Calculated properties

crystal  symmetry  system  functional  remark  result  measured
K<sub>2</sub>NbVS<sub>4</sub>  P-6m2, no. 187  -  TM  doubtful: the gap is so narrow that the bands may be inverted  electron effective mass m* 0.89 mₑ  -
Pb<sub>4</sub>Zr<sub>3</sub>O<sub>10</sub>  I4/mmm, no. 139  -  TASK  -  absorption edge at α = 10 μm⁻¹ 3.827 eV; R at 589 nm 16.25 %; refractive index at 589 nm 2.350; imaginary part of the refractive index at 589 nm 0.000; refractive index at 193 nm 2.550; imaginary part of the refractive index at 193 nm 1.319  -
SiSe2  P-3m1  -  r2SCAN+rVV10  doubtful: it includes the strain energy of another functional's geometry  ΔE<sub>f</sub> -0.39 eV/atom  SiSe2 (Ibam): formation enthalpy = -180 kJ/mol (298 K, thermochemical tables)
Pb3O4  Pbam  -  HISS  -  electron effective mass m* 0.48 mₑ  -
NbWB<sub>2</sub>  P1, no. 1  60% unlike-species pairs, P1 ordering  LDA  -  theoretical energy band gap 0.00 eV  -
GaAl<sub>3</sub>P<sub>2</sub>As<sub>2</sub>  Cmm2, no. 35  -  DD-RSH-CAM  -  theoretical lowest direct band-gap energy E<sub>dir</sub> 1.953 eV  -
CO<sub>2</sub>  Pa-3, no. 205  -  BEEF-vdW  -  bulk elastic modulus 10 GPa  bulk modulus = 6.1 GPa (I)
Ag2ZnGeS2Se2  Fmm2  -  HISS+SOC  -  theoretical lowest direct band-gap energy E<sub>dir</sub> 1.466 eV  -
Na<sub>2</sub>CaGe  Fm-3m, no. 225  -  HSE06  doubtful: the gap is so narrow that the bands may be inverted  m<sub>h</sub>* (harmonic average over directions) 0.050 mₑ  -
Fe3Al5  P4/mmm  -  PBEsol  -  lowest q = 0 optical phonon frequency ν<sub>opt</sub> (minus sign if imaginary) 133.9 cm⁻¹  -
TlLiZnS2  I-4m2  -  SCAN+rVV10  -  mean atomic volume 20.2 Å3/atom  -
Sr<sub>2</sub>TeI<sub>2</sub>  R-3m, no. 166  -  rev-vdW-DF2  -  electron effective mass m* 0.62 mₑ  -